Experimentally, FeCo2Sn (Fm-3m) has a saturation moment per atom of 1.295 μB (film, 5 K, magnetometry). Calculations on FeCo2Sn (P4/mmm) with r²SCAN yield a net magnetic moment of 1.5 μB per atom. With HSE, we obtain for tetragonal FeCoNi6 (P4/mmm, #123) a density of states within about 0.2 eV of the Fermi level of 0.198 states/eV per atom, a spin polarisation near the Fermi level of 1.50 % and a largest spin moment on one atom of 3.493 μB. With HSE, we obtain for orthorhombic Zr5Sb (Cmmm, #65) a calculated band gap of 0.0 eV. Calculations on A15 niobium-three-tin (Pm-3n, #223) ((110) plane strained biaxially by -3%, remaining dimensions unchanged) with HSE12s yield an energy relative to the unstrained cell of 35.32 meV/atom and a mean in-plane stress, positive in tension of -13.02 GPa.